At the r2SCAN meta-GGA level, Al4CuNi2Pt in Pmmm shows a cell length a of 2.946 Å, a b-axis length of 5.834 Å and a lattice parameter c of 5.914 Å.
According to DFT-LDA, a (010) slab of Ni3Pd in C2/m (7.7 Å slab) has a magnetization M of 0.62 μB per atom.
According to DFT-LDA, Zr2N2Te in P6_3/mmc (remark: doubtful: it includes the strain energy of another functional's geometry) has a formation enthalpy of -1.89 eV per atom.
According to r2SCAN+SOC, Ag7Zn2Ga2 in Imm2 has an electronic DOS in a window of about ±0.4 eV centered on the Fermi energy of 0.244 states/eV per atom.
At the optPBE-vdW level, Ag substituting for Mn (7-fold site) in MnSe in Pmm2 (1 in 12) (remark: doubtful: the moment doesn't fit the electron count, so bands are partly filled on this k-mesh) shows a net μ_spin per cell of 4.403 μ_B and a largest on-site spin moment of 4.020 μ_B.
According to r2SCAN meta-GGA, neutral v(Ni) (site 2 of 3) in ZnNi4Ca2P3 in P-4m2 (30 atoms/cell) has a mean radial displacement of the defect's first coordination shell (positive outward) of 0.064 Å and a maximum host-atom displacement Δr_max of 0.114 Å.
According to r2SCAN meta-GGA, a (11-20) slab of Zn2AuY3 in P-3m1 (12.5 Å slab) has an electronic DOS in a window of about ±0.2 eV centered on the Fermi energy of 0.741 states/eV per atom.
At the r2SCAN meta-GGA level, C(N) (next to 3 Ta and 3 W) in W3TaN4 in P-6m2 (1 in every 16 substituted) shows a cell length a of 2.882 Å, a lattice parameter c of 11.51 Å, an average distance from the dopant site to its 6 nearest neighbors of 2.193 Å and a volumetric strain based on volume per atom of 0.216 %.
At the PBE0 level, neutral Cs(i) in In2LaCsBr6 in R3 (30 atoms/cell) shows a calculated width of the largest electronic gap close to E_F of 2.205 eV, a calculated HOMO-LUMO gap of 1.601 eV, a net μ_spin per cell of 1 μ_B and a largest on-site spin moment of 0.235 μ_B.
At the r2SCAN+rVV10 level, Sn(Bi) in Sr4PBiO in I4mm (1 in every 5 substituted) shows a calculated width of the largest electronic gap close to E_F of 1.152 eV and a calculated HOMO-LUMO gap of 0.000 eV.
At the rVV10 level, neutral Te(Mo) in MoWS3Te in R3m (54 atoms/cell) (remark: doubtful: the moment doesn't fit the electron count, so bands are partly filled on this k-mesh) shows a net μ_spin per cell of 1.562 μ_B and a largest on-site spin moment of 0.139 μ_B.
At the r2SCAN meta-GGA level, SnAl2Te in I-42d shows an elastic stiffness c44 of 33.14 GPa, a Hill-averaged Poisson ratio of 0.263, a longitudinal acoustic velocity (polycrystalline average) of 4.467 km/s, a polycrystalline shear wave velocity of 2.535 km/s and a Debye temperature Θ_D from the average sound velocity of 269.2 K.
At the HSE06 hybrid DFT level, a (010) slab of BiAuCaSe3 in P2_1/m (4.0 Å slab) shows a calculated E_g^dir of 2.089 eV.
At the rev-vdW-DF2 level, a (010) slab of MoScB2 in Amm2 (8.1 Å slab) shows a calculated E_g of 0.00 eV.
At the r2SCAN meta-GGA level, a (11-20) slab of AlCu4Ni2 in R3m (3.8 Å slab) shows a mean nearest-neighbor separation of 2.398 Å, a geometric slab thickness excluding atomic radii of 2.969 Å and a closest atom–atom distance of 2.228 Å.
At the HSE06 hybrid DFT level, a (11-20) slab of Sn6Cu3AuCo2 in P312 (3.5 Å slab) shows a calculated E_g of 0.00 eV.
At the HSE06 hybrid DFT level, a (001) slab of rock-salt InSe in Fm-3m (14.5 Å slab) shows a WF of 4.24 eV. Measurements on InSe (R3m) find a work function of 4.5 eV ((001) face, XPS secondary-electron cutoff).
According to DFT (PBEsol), F(O) (next to 2 Ru) in Ru2Ca2O7 in I4_1/amd (1 in every 28 substituted) has a ΔE_sub of -1.48 eV.
At the HSEsol level, Mn(Si) in wurtzite-derived BeSiN2 (1 in every 8 substituted) shows a calculated width of the largest electronic gap close to E_F of 1.933 eV, a calculated HOMO-LUMO gap of 1.933 eV, a net μ_spin per cell of 3 μ_B and a largest on-site spin moment of 2.664 μ_B.
According to DFT-LDA, Ti substituting for Ru in B2 RuAl in Pm-3m (1 in 16) has an electronic DOS in a window of about ±0.4 eV centered on the Fermi energy of 0.671 states/eV per atom.
At the DFT-LDA level, D022 VAl3 in I4/mmm shows an electronic DOS in a window of about ±0.4 eV centered on the Fermi energy of 0.308 states/eV per atom.
At the r2SCAN meta-GGA level, Pt3Ti in I4/mmm shows a calculated E_g of 0.00 eV.
At the HSE06 hybrid DFT level, Sn2GeSi3N8 in R3m shows a calculated width of the largest electronic gap close to E_F of 2.969 eV and a calculated HOMO-LUMO gap of 2.969 eV.
At the PBEsol+D3(BJ) level, Zn(In) in ordered In0.5Al0.5Bi in I-42d (1 in every 8 substituted) (remark: doubtful: it includes the strain energy of another functional's geometry) shows a ΔE_sub of 0.69 eV.